First-principles data

Calculations on Ni3GeS [Pmc21] with r²SCAN+rVV10, from the optical spectrum yield a Drude plasma energy ħω_p of 2.91 eV.
With HSE06, we obtain for delafossite CuInO2 [R-3m] a double refraction at 193 nm calculated from HSE06 hybrid-functional bands of 0.534 and an index of refraction at λ = 193 nm (HSE06) of 1.86.
With r2SCAN, we obtain for Au3Si [I4/mmm] a mean atomic volume of 17.0 Å³/atom.
With r2SCAN, we obtain for the (10-10) surface of Ti3Co4Zn [R-3m] a work function φ of 3.89 eV.
Calculations on La3Mg7In4 [C2/m] with r²SCAN+rVV10 yield a net spin moment of 0.00 μB per atom.
Calculations on LaIrGa6 [P4/mmm] with r2SCAN yield a current spin polarization P (majority minus minority) of 0.00 %, a min. plasma freq. over all directions of 4.20 eV, a free-carrier plasma frequency along the direction where it is highest of 5.22 eV, a resistivity–MFP product of 15.4 10⁻¹⁶ Ω m², a best-axis ρλ product of 13.4 10⁻¹⁶ Ω m² and a ρλ figure of merit along the least favorable axis of 21.9 10⁻¹⁶ Ω m².
Calculations on Tm2CuO4 [P21/c] with r²SCAN+U (remark: 4f moments left out) yield a maximum on-site magnetic moment of 0.57 μ_B, a μ_0M_s of 0.00 T and an energy advantage of parallel spin alignment over the best alternative arrangement of -152 meV per magnetic atom.
Calculations on Pr3Pt3Sb4 [I-43d] with r²SCAN, for the best-conducting or the mean polarisation (remark: above a zero of ε1 at 1.18 eV that is too damped to count) yield a ħω_p of the lowest plasmon (most conductive polarisation or polarisation average) of 14.07 eV.
Calculations on TbAgOS [P4/nmm] with HSE06 (remark: 4f levels left out) yield a theoretical minimum direct band gap of 2.20 eV and a theoretical E_gap with SO coupling of 2.17 eV.
Calculations on Y5Al2O2 [Imma] with r2SCAN yield an elastic shear modulus of 34 GPa and a Young's modulus of elasticity of 89 GPa.
With HSE06, on the structure from r²SCAN, we obtain for Mn4O7 [P-1] an ε∞ of 6.47.
With r²SCAN+rVV10, we obtain for ZnIn2Se4 [I-4] a bulk elastic modulus of 38 GPa.
With r²SCAN+rVV10, we obtain for the (116) surface of ThRu2Si2 [I4/mmm] a work function φ of 3.98 eV.
Calculations on the (110) surface of RbTl2NbO4 [Imm2] with r2SCAN yield a surface energy per unit area of 0.26 J/m².
With PBEsol, we obtain for orthorhombic NiSe2 a net spin moment of 0.00 μB per atom.
With r2SCAN, we obtain for Ga2AlAs3 [I-4m2] a net spin moment of 0.00 μB per atom.
With HSE06, we obtain for Ca2AlPN4 [Pmmn] a mean atomic volume of 12.2 Å³/atom.
Calculations on rhombohedral LaAlO3 [R-3c] with r²SCAN with independent particles and HSE06's gap, at long wavelengths yield a static birefringence Δn (IPA) of 0.016 and an index of refraction n(λ → ∞) at the independent-particle level of 2.02. Measurements on it find a refractive index of 2 (at 1240 nm, spectroscopic ellipsometry).
With r2SCAN, we obtain for the (0001) surface of Y3RuO6 [R-3] an ionization potential (IP) of 4.06 eV.
Calculations on gamma-Y2Si2O7 [P21/c] with r2SCAN yield a crystallographic density Dx of 4.05 g cm⁻³, a formation energy ΔEcp relative to the most competing phases of -22 meV/atom and a cohesive energy (E_coh) of 6.91 eV per atom. In experiments on it, the density is 4.04 g/cm³ (γ, theoretical density).
Calculations on CoNi2Sn4 [C2/m] with a calculation of the electrons' pair interaction (RPA screening on LDA's bands, with Morel-Anderson retardation) yield a Coulomb pseudopotential μ* for a phonon energy of 25 meV of 0.11.
With r2SCAN, we obtain for La4IrAl [F-43m] a bulk elastic modulus of 52 GPa.
Calculations on Hf5Ge3N [P63/mcm] with r2SCAN yield a second-largest principal plasma energy ħω_p as a fraction of the largest of 0.62, a flat-surface solar absorptance of 50 %, a visible light transmittance of a film 10 nm thick of 25 %, a LSPR quality factor −ε′/ε″ (λ = 633 nm) of 0.00, a reflectivity at 633 nm of 45 % and a reflectance difference between polarizations at 633 nm of 2 points.
With phonons at Γ and the response to a field (r²SCAN+rVV10), we obtain for PbBiVO5 [P-1] a relative permittivity εr (static, AMSET input) of 26.5 and a polar phonon effective energy ħω_eff of 42 meV.